Computed values

Calculations on a Cu atom occupying a Ta lattice site (Cu_{Ta}) in rock-salt TaC in Fm3̄m (1 in every 16 substituted) with r2SCAN (remark: doubtful) yield an energy of substitution of 4.42 eV.

With v2-sregTM, we obtain for BaAgF₆ in R3̄m a N(E) within ~0.2 eV of EF of 0.680 states/eV per atom.

With r2SCAN, we obtain for the (001) surface plane of VNbO₄ in I4₁/a (t_film = 5.1 Å) an E_vac − E_CBM of 4.81 eV.

Calculations on CsCuF₃ in P4/mbm with LDA yield a magnetic moment of 0.00 μ_B/atom.

With evGW0@PBEsol, we obtain for ordered GaSe₀.₅S₀.₅ in Pmn2₁ a calculated smallest direct gap of 2.494 eV.

Calculations on MnRu7Si4 in Cc (far pair) with PET-OMat-S (machine-learned potential) yield a pair interaction energy E_int (negative values indicate attraction) of -0.020 eV.

With HSE06, we obtain for Z phase (TaCrN) a N(E) within ~0.2 eV of EF of 0.251 states/eV per atom.

Calculations on the (110) surface plane of RuRh₂Pd in P4/mmm (t_film = 3.8 Å) with MACE-MPA-0 (machine-learned potential) yield a γ_surf of 2.17 J m-2.

With r2SCAN, we obtain for MnPd₁₄Au in P4/mmm a N(E) within ~0.4 eV of EF of 1.185 states/eV per atom, a spin polarization P close to the Fermi level of -21.24 % and a maximum spin magnetic moment on a single atom of 4.325 Bohr magnetons.

Calculations on Se substituting for S in LiSbS in P21/m (1 in 8) with HSE06 yield a calculated ε(lowest unoccupied) − ε(highest occupied) of 0.023 eV.

With HSE06, we obtain for a Zr atom occupying a W lattice site (Zr_{W}) in WTi₂VC₄ in R3̄m (1 in every 4 substituted) an energy of substitution of -1.53 eV.

With HSE06, we obtain for a neutral Li vacancy defect (Vac_{Li}) (site 2 of 3) in Li₅IrO₄ in C2/m (simulation box of 30 atoms) a total spin magnetic moment of the cell of 7 Bohr magnetons and a maximum spin magnetic moment on a single atom of 1.620 Bohr magnetons.

With HSE06, we obtain for an I atom occupying a S lattice site (I_{S}) in a sheet of InBiS (1 in every 12 substituted) (remark: doubtful: a missing or small moment may come from starting with too little spin, or none) a calculated largest eigenvalue gap in the neighborhood of the Fermi level of 1.479 eV and a calculated ε(lowest unoccupied) − ε(highest occupied) of 0.000 eV.

With vdW-DF2, we obtain for Ti₃Co₂Al₃ in P6̄2m a N(E) within ~0.4 eV of EF of 0.637 states/eV per atom.

Calculations on B₃AlNAsP₂ in Pm with r2SCANh yield a volume per atom of 12.1 Å³ per atom.

Measurements on Cu2ZnSiSe4 (Pmn21) find a band gap of 2.35 eV (roughly, a direct gap, at room temperature, by electrolyte electroreflectance, on a single crystal). With r2SCAN, we obtain for a Br atom occupying a Se lattice site (Br_{Se}) (site 3 of 3) in Cu₂ZnSiSe₄ in Pmn2₁ (1 in every 16 substituted) a calculated largest eigenvalue gap in the neighborhood of the Fermi level of 0.473 eV and a calculated ε(lowest unoccupied) − ε(highest occupied) of 0.000 eV.